{"compound": "TiSe2", "space_group": "P63/mmc", "method": "vdW-DF-cx", "theoretical band gap [eV]": 0.0, "measured": "TiSe2 (1T, normal state (1x1x1), P-3m1): band gap = 0.08 eV (300 K, ARPES)"}
{"compound": "CuSbAs₂", "space_group": "I4̄2d, tetragonal", "system": "-3% biaxial strain in the (001) plane", "method": "r2SCAN", "volume [Å³/atom]": 24}
{"compound": "ordered In₀.₈Ga₀.₂As", "space_group": "I4̄, tetragonal", "method": "PBEsol", "bulk modulus [GPa]": 58}
{"compound": "vanadium telluride (V₅Te₂)", "space_group": "I4/mmm, tetragonal", "method": "optB88-vdW", "density of states within about 0.2 eV of the Fermi level [states/eV per atom]": 1.008}
{"compound": "MgGaAlS₃Se", "space_group": "Cm, monoclinic", "method": "HSE06", "theoretical band gap [eV]": 3.3}
{"compound": "quartz (silicon dioxide)", "space_group": "P3₂21, trigonal", "system": "+1.5% shear strain between [0001] and [11-20]", "method": "vdW-DF-C09", "remark": "doubtful", "hole mass (harmonic mean over directions) [m_e]": 3.089}
{"compound": "AgZn₅ intermetallic", "space_group": "P6̄2m, hexagonal", "method": "LDA", "volume [Å³/atom]": 13}
{"compound": "iodide of Millon's base (Hg₂NI)", "system": "on the lattice of Hg2NBr", "method": "LDA", "theoretical smallest direct gap [eV]": 0.988}
{"compound": "C₁₀H₂₄Cu₂N₄O₈", "space_group": "P1̄, triclinic", "system": "at 4 GPa", "method": "r2SCAN+D3(BJ)", "remark": "not the ground state", "lattice constant a [Å]": 5.805, "density [g/cm³]": 2.181, "mean distance to the nearest neighbour [Å]": 1.177, "shortest distance from O to its first shell of neighbours [Å]": 1.225, "longest distance from O to its first shell of neighbours [Å]": 1.415, "change in volume [%]": -12.96}
{"compound": "C7H5IO2", "space_group": "P21", "system": "at 3 GPa", "method": "r2SCAN+D3(BJ)", "remark": "without LO-TO splitting", "top optical phonon [cm-1]": 3237}
{"compound": "C₁₄H₁₈Br₂N₂Pd", "space_group": "P1̄, triclinic", "system": "at 6 GPa", "method": "r2SCAN+D3(BJ)", "theoretical smallest direct gap [eV]": 2.761}
{"compound": "ordered Hf₀.₅Ti₀.₅As₀.₅P₀.₅", "space_group": "P6₃mc, hexagonal", "method": "HSEsol", "theoretical band gap [eV]": 0.0}